DFT results

MgOsB₄ (magnesium osmium boride) (Pbam, no. 55) / time-dependent r2SCAN / main EELS peak energy (TDDFT) 22.9 eV
YCo₂BeSi (yttrium cobalt beryllium silicide) (P4/mmm, no. 123) / PBEsol with the coupling to phonons / γ 8.60 mJ/(mol K²)
Rb₂KSbCl₆ (Fm3̄m, no. 225) / r2SCAN+rVV10 / enthalpy of formation -1.79 eV per atom
CdIBr (P6₃mc, no. 186) / r2SCAN+rVV10 / enthalpy of formation -0.86 eV per atom
intermetallic ScNi₂Pb (Fm3̄m, no. 225) / r2SCAN / enthalpy of formation -0.29 eV per atom
Ni₂AlSi (nickel aluminum silicide) (Fm3̄m, no. 225) / phonons alone in r2SCAN, at 300 K / electron MFP at 300 K from r²SCAN 12.5 nm
Cs₂TiGe₃O₉ (P6₃/m, no. 176) / HSE06 / calculated energy band gap 4.99 eV
CsK₄LiSb₂ (cesium potassium lithium antimonide) (P6₃/mmc, no. 194) / r2SCAN+rVV10 with independent particles and HSE06's gap, at long wavelengths / long-wavelength birefringence in the independent-particle approximation 0.135 / index of refraction n(λ → ∞) at the independent-particle level 2.44
Ti₅Si₃O (P6₃/mcm, no. 193) / r2SCAN / calculated energy band gap 0.00 eV
BaBiBS₄ (C2/m, no. 12) / HSE06 / calculated energy band gap 2.78 eV [measured: band gap 2.34 eV (experimental value quoted from Geng et al.)]
Zr₃ZnC (zirconium zinc carbide) (Pm3̄m, no. 221), wavelength: 633, thickness: 10 / PBEsol / minimum plasma frequency over polarization directions 3.83 eV / principal plasma energy ratio ħω_p,mid/ħω_p,max 1 / reflectance R at λ = 633 nm 50 % / −ε_1/ε_2 at 633 nm 0.00 / CIELAB lightness 77 / a* -2
K3BiF6 (Fm-3m) / HSE06 / high-frequency dielectric constant 1.99 / lowest zone-centre optical mode frequency -108 cm-1 / highest phonon frequency at Γ with the non-analytical term correction 483 cm-1
NaTi₂NbS₆ (sodium titanium niobium sulfide) (P3̄1m, no. 162) / r2SCAN+rVV10 / total solar absorptance of a smooth, flat surface 64 % / −ε_1/ε_2 at 633 nm 0.00 / reflectance R at λ = 633 nm 43 %
YAgTe₂ (yttrium silver telluride) (P4̄2₁m, no. 113) / r2SCAN+rVV10, for one domain at 0 K / magnitude of d_33 along [001] 0.0 pC/N
Li₅ReN₄ (lithium rhenium nitride) (Pmmn, no. 59) / r2SCAN, of the electrons alone, at long wavelengths / n 2.026 / linear birefringence 0.117
NaAg₂SbCl₆ (R3̄, no. 148) / r2SCAN+rVV10 / crystal density 3.79 g/cm³ / E_hull (compound itself excluded from the hull) 43 meV/atom / E_coh per atom 2.89 eV per atom
Zr₂ZnH₂ (zirconium zinc hydride) (I4/mmm, no. 139) / r2SCAN / atomic volume 12.9 Å³/atom
SrSnN₂ (strontium tin nitride) (R3̄m, no. 166) / HSE06 with spin-orbit coupling / calculated energy band gap 2.24 eV
SrRh₆SiSb₃ (P6̄m2, no. 187) / r2SCAN / electron–phonon coupling constant times mean square phonon energy 81 meV² / logarithmic average phonon frequency ω_log in r2SCAN 16.6 meV
CsGeBr3 (P4mm), start: r²SCAN / G0W0@r2SCAN / minimum direct band gap E_g (G0W0 on r2SCAN) 1.52 eV / difference between the direct and fundamental band gaps (G0W0 from r2SCAN) 0.00 eV
K₂ScInTe₄ (potassium scandium indium telluride) (P2/m, no. 10) / r2SCAN / crystal density 4.63 g/cm³ / E_coh per atom 3.27 eV per atom
BaTeS3 (P21/m) / r2SCAN / magnetic moment per atom 0.00 Bohr magnetons per atom
Li₂PbSnF₆ (lithium lead tin fluoride) (R3m, no. 160) / r2SCAN / crystal density 5.89 g/cm³ / E_hull (compound itself excluded from the hull) 24 meV/atom / E_coh per atom 4.19 eV per atom
intermetallic SrIn₃ (Pm3̄m, no. 221) / r2SCAN / magnetic moment per atom 0.00 Bohr magnetons per atom